crystal & space group & system & method & result & lab value \\
\hline
Ba$_2$HfReN$_5$ & Pnma, #62 & - & r2SCAN & static relative permittivity 30.1 & - \\
rhombohedral Bi & - & - & r2SCAN+rVV10 & magnetization M 0.00 μ_B/atom & - \\
TiVO4(NO3) & P21/m & - & r2SCAN+rVV10 & atomic volume 13.3 Å^3/atom & - \\
Sr$_2$WO$_5$ & P2$_1$/c, #14 & - & r2SCAN & computed direct band gap 2.85 eV & Sr2WO5 (Pna21): band gap 4.0 eV (powder, UV-vis diffuse reflectance) \\
Ca$_3$Y$_2$Sb$_4$ & Pc, #7 & compare: mixture & BEEF-vdW against the same mixture relaxed again & reaction energy for formation from competing phases with the BEEF-vdW functional 12 meV/atom & - \\
MnFe$_2$B$_4$ & Immm, #71 & - & r2SCAN & maximum local moment m$_{max}$ 2.41 μ_B; saturation magnetisation μ_0M_s 0.00 T; absolute value of the spin polarization at E$_F$ 0.00 %; energy change from FM to the most stable non-FM ordering -34 meV per magnetic atom & - \\
MgFeAl$_2$ & Cmcm, #63 & - & r2SCAN & maximum local moment m$_{max}$ 1.99 μ_B; saturation magnetisation μ_0M_s 0.00 T; absolute value of the spin polarization at E$_F$ 0.00 %; energy change from FM to the most stable non-FM ordering -92.6 meV per magnetic atom & - \\
Cs$_2$Se & Fm-3m, #225 & - & r2SCAN & heat of formation -1.28 eV/atom & - \\
MnFeN & Pmn21 & - & r2SCAN & density 6.60 g/cm³; energy relative to competing phases 129 meV/atom; crystal binding energy relative to isolated atoms 4.49 eV/atom; density of states at the Fermi level 0.17 per eV per atom & - \\
orthorhombic BeSiN$_2$ & - & - & r2SCAN & heat of formation -1.40 eV/atom & - \\
PtSnO & P-1, #2 & - & r2SCAN+rVV10 & density 12.10 g/cm³; energy relative to competing phases 106 meV/atom; crystal binding energy relative to isolated atoms 5.26 eV/atom; density of states at the Fermi level 0.22 per eV per atom & - \\
SrTcO$_3$ & C2/m, #12 & - & r2SCAN & shear elastic modulus 42 GPa; E 109 GPa & - \\